Cd₂SeTe in Cm, no. 8 was studied in bond-order (force field), where its cell volume per atom equals 30.6 Å³ per atom.
Experiment gives RuO2 (P42/mnm) at ambient pressure a volume of 10.46 Å³/atom (diffraction). Within PET-OMat-S (machine-learned potential), RuO2 in P42/mnm (at 3 GPa) is found to have a cell volume per atom of 10.5 Å³ per atom.
Experimentally, MgO (Fm-3m) has a volume of 9.34 Å³/atom (diffraction). Within LDA, rocksalt magnesia is found to have a cell volume per atom of 9.0 Å³ per atom.
In the lab, GeO2 (P42/mnm) at ambient pressure shows a volume of 9.21 Å³/atom (diffraction). Within rigid-ion Morse (force field), GeO2 in Fm-3m (at 6 GPa) is found to have a cell volume per atom of 8.8 Å³ per atom.
CoFe₂Ni in P4/mmm, no. 123 was studied in rSCAN, where its cell volume per atom equals 11.4 Å³ per atom.
Within SevenNet-l3i5 (machine-learned potential), Ca₄NbPS₈ in C2/m, no. 12 is found to have a cell volume per atom of 22.6 Å³ per atom.
Li₄Mn₃NiO₈ in R3̄m, no. 166 was studied in PET-OMat-S (machine-learned potential) (remark: not the ground state), where its cell volume per atom equals 9.2 Å³ per atom.
When unstrained ZrSe3 (P21/m) is measured, the volume is 23.74 Å³/atom (diffraction). ZrSe3 in P21/m (+0.75% uniaxial strain along [100]) was studied in r2SCAN+D3(BJ), where its cell volume per atom equals 24.1 Å³ per atom.
Within vdW-DF-C09, S₃SeW₂ in P3m1, no. 156 is found to have a cell volume per atom of 17.9 Å³ per atom.
Within PBEsol, BiLiMg₁₄O₁₆ in P4/mmm, no. 123 is found to have a cell volume per atom of 9.9 Å³ per atom.
Au₃Hf₂In₃ in Amm2, no. 38 was studied in PBEsol, where its cell volume per atom equals 19.5 Å³ per atom.
T′-samarium copper oxide in I4/mmm, no. 139 was studied in PET-OMat-S (machine-learned potential), where its cell volume per atom equals 13.4 Å³ per atom.